the gallium aluminum arsenide Ga4AlAs5 (Imm2) (+2.25% uniaxial strain along [010]) was studied in r2SCAN, where its cell volume per atom equals 23.0 Å3/atom. Within LDA, RuCu3Al8 (C222) is found to have a cell volume per atom of 14.4 Å3/atom. the palladium zinc tin germanide Pd3Zn3SnGe (Pm) was studied in PET-OMat-S (machine-learned potential), where its cell volume per atom equals 16.1 Å3/atom. cubic sodium tetraselenoantimonate (I-43m) was studied in r2SCAN, where its cell volume per atom equals 26.3 Å3/atom. Measurements on it find a volume of 26.38 Å³/atom (diffraction). Within LDA, Ga3PAsSb (P3m1) is found to have a cell volume per atom of 23.2 Å3/atom. the hafnium vanadium iron silicide Hf3V4Fe3Si6 (P-62m) was studied in PBE, where its cell volume per atom equals 14.5 Å3/atom. Within PBE, ZrSi (Cmmm) is found to have a cell volume per atom of 18.2 Å3/atom. In experiments on ZrSi (Cmcm), the volume is 17.49 Å³/atom (diffraction). hexagonal nickel monoselenide (P6_3/mmc) was studied in PET-OMat-S (machine-learned potential), where its cell volume per atom equals 15.4 Å3/atom. In the lab, it shows a volume of 15.55 Å³/atom (diffraction). Bi2TiAlO6 (P4/mmm) was studied in r2SCAN, where its cell volume per atom equals 11.5 Å3/atom. defect chalcopyrite cadmium indium telluride (-0.8% uniaxial strain along [001]) was studied in PBE, where its cell volume per atom equals 37.2 Å3/atom. Experiment gives unstrained CdIn2Te4 (I-4) a volume of 34.10 Å³/atom (diffraction). the manganese iron antimonide MnFeSb (P-62m) was studied in PBEsol, where its cell volume per atom equals 15.0 Å3/atom. Within LDA, CoSnH3 (Cmcm) is found to have a cell volume per atom of 9.4 Å3/atom.